With PBEsol, we obtain for the (100) face of InGaS$_{3}$ in C2/m, #12 (slab thickness = 8.0 Å) an ionization energy of 6.8 eV.
With PBEsol+D3(BJ), we obtain for a 2D slab of 1T-tin(IV) sulfide (N = 3 layers) an ionization energy of 6.7 eV. Experimentally, SnS2 (P-3m1) has an ionisation energy of 6.44 eV (single crystal, 300 K, slight surface contamination, possible band bending, XPS).
With r²SCAN+D4, we obtain for the (001) face of α-cristobalite silicon dioxide (slab thickness = 5.3 Å) an ionization energy of 8.0 eV. In experiments on SiO2 (amorphous), the ionisation energy is 9.4 eV.
Calculations on the (010) surface of Al4P3As in Cm (5.9 Å film) with PBE+D3(BJ) yield an ionization energy of 5.3 eV.
Calculations on the (110) surface of tetragonal SiS2 in I-42d (10.0 Å film) with PBE yield an ionization energy of 6.7 eV.
Calculations on a 2D slab of orthorhombic germanium monoselenide (N = 3 layers) with HSE06@PBE yield an ionization energy of 4.8 eV. Experiment gives GeSe (orthorhombic (GeS-type, Pnma)) an ionisation energy of 5.47 eV (photoemission).
With PBEsol, we obtain for the (110) surface of zinc-blende CdTe in F-43m (13.9 Å film) an ionization energy of 5.2 eV. Experimentally, the (110) surface of CdTe (F-43m) has an ionisation energy of 5.8 eV ((110) face).
With PBEsol, we obtain for the (100) face of TiCrO$_{4}$ in Pmn2$_{1}$, #31 (slab thickness = 4.4 Å) an ionization energy of 5.1 eV.
With RPBE, we obtain for neutral $\mathrm{S_{Mo}}$ in a sheet of molybdenum(IV) sulfide (MoS$_{2}$) (-2.4% in-plane biaxial strain, 36-atom supercell) an ionization energy of 5.3 eV.
With PBE, we obtain for the (001) face of pyrite-type magnesium fluoride (slab thickness = 5.0 Å) an ionization energy of 8.3 eV.
With r2SCAN, we obtain for the (110) face of zinc-blende Si$_{0.5}$Ge$_{0.5}$ (hydrogen-terminated film, 5.9 Å thick) an ionization energy of 4.8 eV.
With PBE, we obtain for the (001) surface of monoclinic HfO2 in P21/c (10.3 Å film) an ionization energy of 7.1 eV.
With PBE, we obtain for the (11-20) face of K$_{4}$ZnP$_{2}$ in R-3m, #166 (slab thickness = 8.5 Å) an ionization energy of 2.8 eV.
With r2SCAN, we obtain for the (111) face of potassium telluride (K$_{2}$Te) in Fm-3m, #225 (slab thickness = 9.5 Å) an ionization energy of 3.6 eV.
With LAK, we obtain for a 2D slab of ordered MoS$_{1.5}$Te$_{0.5}$ an ionization energy of 5.6 eV.
Calculations on the (11-20) surface of In2PSb in P3m1 (6.6 Å film) with PW91 yield an ionization energy of 4.9 eV.